DFT results

* Be2 Ir1 Ti1 [Fm$\bar{3}$m, no. 225]: r2SCAN (remark: +2.30 eV and +1.67 eV on other faces) r2SCAN-calculated ΔΔE_ads(H − N) 1.482 eV
* BaAu [Pnma], (210) surface: r2SCAN work function Φ 2.37 eV
* C14 I3 In1 O14 Re4 [P$\bar{1}$, no. 2]: r²SCAN+rVV10 total magnetic moment per atom 0.00 Bohr magnetons per atom
* O9 Ti2 V4 [C2/c, no. 15]: r²SCAN+U+rVV10 (remark: the magnetic order is undecided) maximum on-site magnetic moment 1.93 μB, spontaneous magnetization 0.00 T
* Hf3 Mg1 N4 [C2/m, no. 12]: r2SCAN modulus of rigidity 178 GPa, E 430 GPa
* Cd1 S2 Y4 [Cmcm, no. 63]: r²SCAN+rVV10 formation energy -1.46 eV per atom
* Cu2 S2 Se1 Sn1 [Cmc2$_1$, no. 36]: r²SCAN+rVV10 formation energy -0.39 eV per atom
* Pd1 S3 Si1 [C2/m, no. 12], (0 0 1) surface plane: r²SCAN+rVV10 E$_{surf}$ 0.15 J/m2
* Ge23 Li1 N24 V72 [Fmm2, no. 42]: r2SCAN formation energy -0.79 eV per atom
* F36 Rh1 Y11 [P1, no. 1]: HSE06 calculated E$_g$ 3.95 eV
* CaTi63 [Fmm2]: r2SCAN bulk modulus K 113 GPa
* antiperovskite La$_3$InN [Pm$\bar{3}$m, no. 221]: r²SCAN+rVV10 bulk modulus K 72 GPa
* melilite-type Ba$_2$ZnGe$_2$OS$_6$: derived from HSE06, and from the study of self-trapping (r²SCAN+rVV10, with the carrier's self-interaction removed), with any spin-orbit correction calculated E$_g$ (incl. any SOC shift) − STH level depth 1.70 eV
* AgCdInSe3 [I-42d], start: HSE06: GW (G0W0 from HSE06) calculated E$_g$ 1.37 eV
* ordered MgTe$_{0.75}$S$_{0.25}$ [Pmm2, no. 25], substitutional germanium impurity at the sulfur site (Ge$_{\mathrm{S}}$): the study of a defect (r²SCAN+rVV10, against HSE06's band edges) defect formation energy at mid-gap under the most favorable growth conditions 1.91 eV, formation energy of the defect on its preferred site (Fermi level at midgap, most favourable chemical potentials) 1.91 eV
* P1 Si2 Sr5 [I4/mcm, no. 140]: r²SCAN+rVV10 (remark: the magnetic order is undecided) maximum on-site magnetic moment 0.05 μB, spontaneous magnetization 0.05 T, absolute value of the spin polarization at E$_F$ 19 %
* alpha-ferrous sulfate: r²SCAN+U modulus of rigidity 41 GPa, E 104 GPa
* P3 Rb1 Zn4 [P4/mmm, no. 123]: r2SCAN bulk modulus K 43 GPa
* Co1 Mo11 Si24 [P1, no. 1]: r²SCANh ρ 6.29 g/cc, decomposition energy (negative if stable) 92 meV/atom
* In3 P1 Te3 [Pmn2$_1$, no. 31]: r2SCAN formation energy -0.41 eV per atom
* lead-tin yellow type I (Pb$_2$SnO$_4$) [P4$_2$/mbc, no. 135], (1 0 0) surface plane: r2SCAN E$_{surf}$ 0.39 J/m2
* La2 O5 Zr1 [Pnma, no. 62]: HSE06 calculated E$_g$ 5.20 eV
* O47 Se1 Sn8 Ti16 [Cm, no. 8]: r²SCANh total magnetic moment per atom 0.00 Bohr magnetons per atom
* Cd2 Hg1 S3 [Cc, no. 9], neutral cadmium vacancy (V$_{\mathrm{Cd}}$): r²SCAN+rVV10 vacancy-induced Δμ$_{tot}$ 0.00 μB
* BaMn3O6 [C2/m]: r2SCAN formation energy -2.30 eV per atom
* Fe5 Ga3 Sn2 [Cmcm, no. 63]: r2SCAN average volume per atom 15.3 Å3/atom
* Bi2O2Te [I4/mmm], Fe on Bi's site: the study of a defect (r²SCAN, against HSE06's band edges) defect formation energy at mid-gap under the most favorable growth conditions 1.54 eV
* Li$_3$TaO$_4$ (lithium orthotantalate) [P2/c, no. 13]: r2SCAN ρ 5.93 g/cc, decomposition energy (negative if stable) -25 meV/atom, cohesive energy 5.72 eV per atom
* Ag1 Cd2 Ga1 S2 Se2 [Cm, no. 8], neutral silver vacancy (V$_{\mathrm{Ag}}$), silver chemical potential at its upper limit: r²SCAN+rVV10 formation enthalpy 0.82 eV
* delafossite AgInO2 [R-3m]: r²SCAN+rVV10 average volume per atom 14.6 Å3/atom; vs measured: volume 14.63 Å³/atom (diffraction)
* Al3 Co5 [Cmmm, no. 65], (1 1 0) surface plane: PBEsol E$_{surf}$ 2.58 J/m2
* O7 Pt2 Y2 [Fd$\bar{3}$m, no. 227], (1 1 0) surface plane: r²SCAN+rVV10 electron affinity (semilocal DFT) 3.61 eV, IE (semilocal DFT) 5.46 eV